{"compound": "SrGa3.6Al0.4O7", "space_group": "C2/c", "system": "random-alloy phase", "method": "r2SCAN", "E_f [eV atom⁻¹]": -2.4}
{"compound": "CaB2O(OH)6·2H2O", "space_group": "P-1", "system": "(001) surface, ending in H over H, O (out of OH), H, H (out of OH) and O", "method": "r2SCAN+rVV10", "onset of empty surface states below the bulk CB edge [eV]": 0.54, "mean of the two principal surface stresses (tension positive) [N/m]": 0.1}
{"compound": "corundum (Al2O3)", "system": "complex formed by an Al vacancy defect and N at the O position", "method": "PBE0", "remark": "N_O–v_Al(+2) can rearrange into a lower defect; N_O–v_Al can rearrange into a lower defect; v_Al can rearrange into a lower defect", "association energy (N_O (q = +2) + Vac_Al (q = 0) → (N_O-Vac_Al) (q = +2), energy released on pairing) [eV]": 5.62}
{"compound": "AgZnInTe3", "space_group": "Cm", "system": "Zn on In's site", "method": "r2SCAN+rVV10 with HSE06 band edges", "(0/−) charge transition level above the VBM [eV]": 0.03, "(0/−) charge transition level below the CBM [eV]": 0.99}
{"compound": "BiO2", "space_group": "C2/c", "method": "r2SCAN", "volume [Å³/atom]": 14, "experiment": "volume = 13.98 Å³/atom (diffraction)"}
{"compound": "ordered BeTe0.5Se0.5", "space_group": "I-42d", "system": "Be vacancy defect", "method": "HSE06", "(0/−) charge transition level above the VBM [eV]": 0.58, "(0/−) charge transition level below the CBM [eV]": 2.38, "(−/2−) charge transition level above the VBM [eV]": 1.19, "(−/2−) charge transition level below the CBM [eV]": 1.76}
{"compound": "Ta2O3(TeO3)2", "space_group": "P21/c", "system": "vanadium at the Ta position, 4e Wyckoff site, (x, y, z) = (0.37, 0.0, 0.6)", "method": "r2SCAN with HSE06 band edges", "remark": "further charges may be stable", "photoluminescence linewidth at 300 K for recombination of a valence-band hole with the defect in charge state -1 [eV]": 0.65}
{"compound": "anti-Ruddlesden-Popper Ca4Sb2O", "space_group": "I4/mmm", "system": "O vacancy", "method": "r2SCAN+rVV10 with HSE06 band edges", "remark": "further charges may be stable", "number of unpaired electrons per defect of charge +1": 1, "number of unpaired electrons per defect of charge 0": 0.00}
{"compound": "LaPdSbO6", "space_group": "P-31c", "system": "(10-10) surface, ending in half a plane of La2O4 over PdSb, from the bulk band edges", "method": "r2SCAN", "VBM depth below vacuum [eV]": 6.1}
{"compound": "CdAlAsSe", "space_group": "R3m", "system": "Fe at the Al position", "method": "r2SCAN+rVV10 with HSE06 band edges", "zero-phonon line for hole capture in charge state -1 [eV]": 1.30, "relaxation energy E_rel (hole capture, initial charge -1) [eV]": 0.12, "vertical emission energy for radiative hole capture by the -1 state [eV]": 1.17, "photoluminescence linewidth at 300 K for recombination of a valence-band hole with the defect in charge state -1 [eV]": 0.19}
{"compound": "Rb3AuGe4", "space_group": "Pmmn", "system": "P at the Ge position, 4f (0.55, 0.25, 0.56), growth limit minimizing the defect's ΔH_f", "method": "r2SCAN with HSE06 band edges", "remark": "further charges may be stable", "formation energy with the Fermi level at midgap [eV]": 0.43}
{"compound": "Ag2In2SeS3", "space_group": "C2", "system": "(20-1) facet, top layer Ag, then S, from the bulk band edges", "method": "HSE06", "VBM depth below vacuum [eV]": 6.2}
{"compound": "α-Ta2C", "space_group": "P-3m1", "system": "dilute F solute on C's site", "method": "r2SCAN", "remark": "with a chemical potential of -2.09 eV for the replaced atom", "enthalpy of solution from the pure element [eV]": -0.64}
{"compound": "Y3Mg2Ir2PtZn", "space_group": "Amm2", "system": "(011) surface, ending in YMgPt over Zn", "method": "r2SCAN", "work function [eV]": 3.4}
{"compound": "Cu2O", "space_group": "Pn-3m", "system": "oxygen divacancy", "method": "HSE06", "total magnetic moment in charge state 0 [μB]": 0, "total magnetic moment in charge state -1 [μB]": 1}
{"compound": "beta-Si3N4", "system": "complex formed by C at the Si position and B at the Si position", "method": "HSE06", "remark": "some electrons of B_Si–C_Si(-4) may be the host's own; B_Si–C_Si(-4) may not be converged", "(3−/4−) charge transition level above the VBM [eV]": 5.34, "(3−/4−) charge transition level below the CBM [eV]": 0.44}